Calculated properties

Task: estimate the HSEsol result for Ni3Co4(0001) surface (P63/m) (thickness t = 9.9 Å).
Answer: magnetic moment 1.46 μB/atom

Q: What does GGA-PBEsol give for CdPdGd (P-62m)?
A: The magnetic moment is 2.40 μB/atom.
When it is measured, the saturation moment per atom is 2.433 μB (4.2 K, magnetization at 5 T).

Task: estimate the LDA result for Co2LaGeN (Cmcm).
Answer: magnetic moment 0.18 μB/atom

Q: What does r²SCAN give for FeBaN3 (C2/m)?
A: The magnetic moment is 0.24 μB/atom.